{"compound": "VCoSi", "space_group": "#62", "system": "(100) surface plane, 8.9 Å slab", "method": "DFT-PBEsol", "calculated energy band gap [eV]": 0.0}
{"compound": "Sn5GeSi4", "space_group": "#8", "system": "neutral Ge_{i}, 30-atom supercell", "method": "DFT-PBEsol", "maximum atomic displacement in the host lattice [angstrom]": 2.904}
{"compound": "In2AlN3", "space_group": "#36", "system": "(100) surface plane, 5.1 Å slab", "method": "HSE06@PBE", "conduction band minimum below the vacuum level [eV]": 4.3}
{"compound": "theta-aluminum(III) oxide", "space_group": "#12", "system": "(001) surface plane, 11.0 Å slab", "experiment": "bulk Al2O3 (θ, C2/m): band gap = 7.4 eV", "method": "DFT-r2SCAN", "calculated energy band gap [eV]": 3.6}
{"compound": "MgLaAuAl", "space_group": "F-43m", "system": "(110) surface, 10.2 Å film", "method": "DFT-PBE", "average nearest-neighbor distance [angstrom]": 2.943, "separation of the film's two opposite outermost atomic planes [angstrom]": 8.160, "shortest interatomic distance [angstrom]": 2.896}
{"compound": "BN", "system": "sheet", "method": "DFT-PBEsol", "VBM depth below vacuum [eV]": 5.9}
{"compound": "Sc3InN4", "space_group": "#139", "system": "neutral V_{Sc} (site 2 of 2), 32-atom supercell", "method": "DFT-PBEsol", "remark": "doubtful: the moment doesn't fit the electron count, so bands are partly filled on this k-mesh", "calculated largest E_g near the Fermi energy [eV]": 0.643, "calculated energy separation between the highest filled and lowest empty states [eV]": 0.000}
{"compound": "CrMnAs2", "space_group": "#26", "method": "DFT-PBEsol", "formation energy [eV atom⁻¹]": -0.3}
{"compound": "Cd2ZnTe3", "space_group": "#156", "system": "(11-20) surface plane, 6.8 Å slab", "method": "DFT-PBE", "surface energy γ [J m-2]": 0.2}
{"compound": "2H graphite (carbon)", "system": "2D sheet, thickness of 2 layers", "method": "DFT (LDA)", "cleavage energy [J m-2]": 0.1}
{"compound": "NiAs-type vanadium monophosphide", "experiment": "volume = 13.62 Å³/atom (diffraction)", "method": "MACE-MPA-0 (machine-learned potential)", "average volume per atom [Å3/atom]": 13}
{"compound": "La2Ni2Ga3Al", "space_group": "#65", "system": "(100) surface plane, 6.4 Å slab", "method": "DFT-PBE", "density of states N(E) averaged over approximately E_F ± 0.2 eV [states/eV per atom]": 0.914}
{"compound": "Cu6TeS2Se3", "space_group": "P3m1", "method": "DFT-PBEsol", "average volume per atom [Å3/atom]": 19}
{"compound": "RuNi2Si6", "space_group": "#164", "method": "PET-OMat-S (machine-learned potential)", "remark": "without LO-TO splitting", "highest optical phonon frequency at Γ [cm^-1]": 366}
{"compound": "L12 ScIn3", "system": "(111) surface plane, 5.1 Å slab", "method": "revPBE", "remark": "doubtful: it includes the strain energy of another functional's geometry", "surface energy γ [J m-2]": 0.6}
{"compound": "Hg2ZnTe2S", "space_group": "#8", "method": "Stillinger-Weber (force field)", "average volume per atom [Å3/atom]": 29}
{"compound": "Pt3Te5Se", "space_group": "#146", "system": "neutral V_{Te} (site 2 of 3), 36-atom supercell", "method": "DFT-PBE", "mean radial shift ⟨Δr⟩ of the defect's first neighbours (negative if inward) [angstrom]": 0.066, "maximum atomic displacement in the host lattice [angstrom]": 0.107}
{"compound": "InGa2Al3Sb6", "space_group": "#156", "method": "DFT-PBE", "length of lattice vector a [angstrom]": 4.450, "lattice parameter c [angstrom]": 21.83}
{"compound": "Ga2PSb", "space_group": "#122", "method": "DFT-PBEsol", "bulk elastic modulus [GPa]": 66}
{"compound": "NbWMo", "space_group": "#42", "system": "(010) surface plane, 4.5 Å slab", "method": "MACE-MPA-0 (machine-learned potential)", "surface energy γ [J m-2]": 2.6}
{"compound": "zirconium orthogermanate", "space_group": "#119", "system": "(100) surface plane, 7.7 Å slab", "method": "SevenNet-0 (machine-learned potential)", "surface energy γ [J m-2]": 0.6}
{"compound": "antifluorite diberyllium boride", "system": "(111) surface plane, 7.9 Å slab", "method": "r2SCAN+D3(BJ)", "work function [eV]": 4.1}
{"compound": "wurtzite ZnSe", "space_group": "P63mc", "system": "Sb substituting for Se, under +2% of biaxial strain in the (0001) plane, 1 in 18", "method": "PET-OMat-S (machine-learned potential)", "energy of substitution [eV]": 2.1}
{"compound": "SnGeN2", "space_group": "#46", "system": "(010) surface plane, 3.9 Å slab", "method": "RPBE", "calculated energy band gap [eV]": 1.0}